Simulation summary

DSH run on strontium orthostannate (space group #138) finished: calculated widest gap near the Fermi level = 6.131 eV, calculated gap between filled and empty levels = 6.131 eV; vs lab value: Sr2SnO4 (Cmce): optical gap 4.6 eV (roughly, at an unstated temperature, by optical absorption)
r2SCAN meta-GGA run on L12 Pt3Ti, Ir_Ti, sublattice concentration 1/8 (remark: doubtful) finished: density of states within about 0.4 eV of the Fermi level = 0.660 states/eV per atom
r2SCAN meta-GGA run on Sc5In2Al (space group Fmmm), Zn substituting for Al, 1 in 4 finished: substitution energy = 0.63 eV
HSE06+D3(BJ) run on Mo4S5Te3 (space group #6) finished: calculated widest gap near the Fermi level = 0.979 eV, calculated gap between filled and empty levels = 0.979 eV
r²SCAN+rVV10 run on AuRhSn2(11-20) surface (space group #164), 10.4 Å thick finished: work function = 4.64 eV
r²SCAN+D3(BJ) run on Hf4NbC5 (space group R-3m), P substituting for C (site 3 of 3), 1 in 20 (remark: doubtful: it includes the strain energy of another functional's geometry) finished: substitution energy = 0.93 eV
DFT (PBEsol) run on Ca2Pd6Si(0001) surface (space group #166), 20.2 Å thick finished: surface energy = 1.39 J/m2
HSE06 hybrid DFT run on AlGa4Sb5(100) surface (space group #82), 19.4 Å thick finished: calculated smallest direct gap = 1.276 eV; vs lab value: Al0.2Ga0.8Sb (alloy, F-43m): band gap 0.94 eV (300 K, cast ingot, p-type 8.6e17 to 2.8e18 cm-3, optical)
PET-MAD-S 1.6 (machine-learned potential) run on ZrTi2Nb6 (space group C2/m), (010) surface, 6.9 Å film finished: surface energy = 2.03 J/m2
DFT (PBEsol) run on Mg6OSSi2 (space group #12) finished: formation energy = -0.73 eV/atom
r²SCAN+rVV10 run on MoNiRu(010) surface (space group #11), 10.6 Å thick (remark: doubtful: it includes the strain energy of another functional's geometry) finished: surface energy = 3.01 J/m2
r2SCAN meta-GGA run on Mg5SeSrTe5 (space group #8) finished: mean electron effective mass = 0.31 m_e
r2SCAN meta-GGA run on BaCuSbSe3 (space group P21/m), (010) surface, 4.1 Å film finished: electron affinity = 2.77 eV
DFT (PBEsol) run on Pd6InBi2 (space group P-62m), (10-10) surface, 19.5 Å film finished: density of states within about 0.2 eV of the Fermi level = 0.337 states/eV per atom
DFT (PBEsol) run on CaCuO2(110) surface (space group #65), 13.5 Å thick finished: surface energy = 1.19 J/m2
EV93 run on HgSTe4Zn4(11-20) surface (space group #160), 8.5 Å thick finished: ionization energy = 4.97 eV
r2SCAN meta-GGA run on BaIr(10-10) surface (space group #194), 11.3 Å thick finished: mean distance to the nearest neighbour = 2.785 Å, shortest distance between two atoms = 2.397 Å
r²SCAN+D3(BJ) run on In2Al3P5 (space group C2), Sn substituting for In, 1 in 6 finished: calculated widest gap near the Fermi level = 1.794 eV, calculated gap between filled and empty levels = 0.000 eV
DFT (PBEsol) run on Mn6ZnGeN2 (space group P4/mmm), neutral N-on-Zn antisite, 40-atom cell finished: density of states within about 0.4 eV of the Fermi level = 0.797 states/eV per atom, spin polarisation near the Fermi level = -15.43 %, net spin moment of the cell = 27.67 μB, largest spin moment on one atom = 1.528 μB
MACE-MPA-0 (machine-learned potential) run on Al4BaGa2(100) surface (space group #65), 9.0 Å thick finished: surface energy = 0.58 J/m2
r2SCAN meta-GGA run on HfPtCuIn (space group F-43m), (110) surface, 4.6 Å film finished: work function = 4.33 eV
SCAN+rVV10 run on Ti3Hf2C2N3 (space group R-3m), W substituting for Hf, 1 in 8 (remark: doubtful: it includes the strain energy of another functional's geometry) finished: substitution energy = 3.06 eV
PBEsol+SOC run on NiAs-type IrSn finished: density of states within about 0.2 eV of the Fermi level = 0.445 states/eV per atom, mean Fermi velocity = 6.901 10⁵ m/s
PET-OMat-S (machine-learned potential) run on InPtY2(110) surface (space group #123), 12.5 Å thick finished: surface energy = 0.89 J/m2